Al2ZnCu4Sc (#123) by DFT-r2SCAN -> formation energy per atom -0.25 eV per atom
In7As2Sb5 (#160), under uniaxial strain of +0.75% in the [11-20] direction by DFT-PBEsol -> frequency of the lowest Γ-point optical mode (negative values denote imaginary frequencies) 20.04 1/cm
Al3CoTi2 (#166), at a pressure of 4 GPa by DFT-HSE06 -> calculated energy gap 0.00 eV
Cd6SSe4Te (P3m1) by Stillinger-Weber (force field) -> mean atomic volume 28.1 A^3/atom
ordered ZnS0.25Te0.75 (#156) by DFT-HSE06 -> formation energy per atom -0.64 eV per atom
Al5RhMoNb (#25) by DFT-r2SCAN -> mean atomic volume 15.1 A^3/atom
ZnS (R3m) by rVV10 -> calculated energy gap 1.88 eV [experimental value: ZnS (phase not stated): band gap 3.7 eV (0 K)]
ordered Ge0.25Si0.75 (#115), biaxial ε∥ = +1.5%, (001) plane by DFT-r2SCAN (remark: without LO-TO splitting) -> highest-frequency Γ mode without LO–TO splitting 485 1/cm [experimental value: Ge0.25Si0.75 (diamond-type random alloy, Fd-3m): highest zone-centre phonon 502 cm⁻¹ (film, 300 K, Raman scattering)]
NbYN2 (#194), biaxial ε∥ = +3%, (0001) plane by DFT-r2SCAN -> strain energy Es 34.18 meV atom⁻¹, average of the two in-plane principal stresses (tension taken as positive) 14.40 GPa
AgTa3 (#223) by PET-OMAD-S (machine-learned potential) -> K0 186 GPa
ordered Sn0.1Ge0.9 (#8) by DFT-PBEsol -> mean atomic volume 23.9 A^3/atom
Hf5Sc (#189) by PET-MAD-S 1.6 (machine-learned potential) -> mean atomic volume 22.7 A^3/atom
TiSc2N (#71), with the lattice vectors of Sc2ZrN by DFT-PBEsol -> average distance from each atom to its closest neighbor 2.197 Å, ⟨d⟩ from the Ti site to its 2 NNs 2.225 Å
MoRuTi2C4 (#10) by DFT-PBEsol -> K0 314 GPa
HfCo2Si2 (#139), biaxial ε∥ = +1.5%, (100) plane by optB88-vdW -> DOS within ~0.2 eV of EF 0.525 states/eV per atom, strain energy Es 5.824 meV atom⁻¹, average of the two in-plane principal stresses (tension taken as positive) 4.668 GPa
Ga2ZnMgSr (#119), at a pressure of 2 GPa by DFT-HSE06 -> mean atomic volume 21.6 A^3/atom
IrGe (#198) by DFT-PBEsol -> DOS within ~0.2 eV of EF 0.175 states/eV per atom
VW3N4 (#156) by MGGAC -> magnetic moment per atom 0.11 μ_B/atom
LiAsCO (#63) by DFT (LDA) -> formation energy per atom -0.48 eV per atom
ordered Sc0.5Ga0.25Al0.25N (#123) by M08-HX -> calculated energy gap 4.72 eV
Al5P3Sb2 (Imm2) by r2SCAN+D3(BJ)-ATM (remark: doubtful: it includes the strain energy of another functional's geometry) -> formation energy per atom -0.48 eV per atom
BiAuLaNa (#216) by WC -> calculated minimum direct band gap 0.398 eV
Cd6TeS4Se (Cm) by DFT-r2SCAN -> calculated energy gap 1.39 eV
ordered MgS0.2Se0.2Te0.6 (#160) by DFT-r2SCAN -> CBM effective mass 0.25 m_0
SiGeO4 (C2221) by DFT-PBEsol -> mean Ge–neighbor distance (4 nearest neighbors) 1.742 Å
NbNi5 (Cmmm) by optB86b-vdW -> mean atomic volume 11.6 A^3/atom
Ir5Ta3 (#38), at a pressure of 3 GPa by DFT-PBEsol -> frequency of the lowest Γ-point optical mode (negative values denote imaginary frequencies) 88.73 1/cm
HgZn3SeTe3 (R3m), at 2 GPa by GW (G0W0@r2SCAN) -> calculated energy gap 0.79 eV
MgPb3GeTe5 (#160) by rev-vdW-DF2 (remark: doubtful: the cell isn't fully relaxed) -> formation energy per atom -0.46 eV per atom
ordered Ba0.5Sr0.5ZnIn (#164) by PET-OMat-S (machine-learned potential) -> G_Hill 15.88 GPa, Young's modulus (Voigt–Reuss–Hill average) 40.31 GPa, elastic stiffness coefficient c11 64.60 GPa, elastic stiffness coefficient c12 20.97 GPa, elastic stiffness coefficient c13 17.60 GPa, elastic stiffness coefficient c33 33.97 GPa
LaCo2Si2 (Fmmm) by AM05 -> DOS within ~0.4 eV of EF 0.796 states/eV per atom
Pt4Mo (#87), biaxial ε∥ = -0.5%, (001) plane by PET-OMat-S (machine-learned potential) -> mean atomic volume 15.4 A^3/atom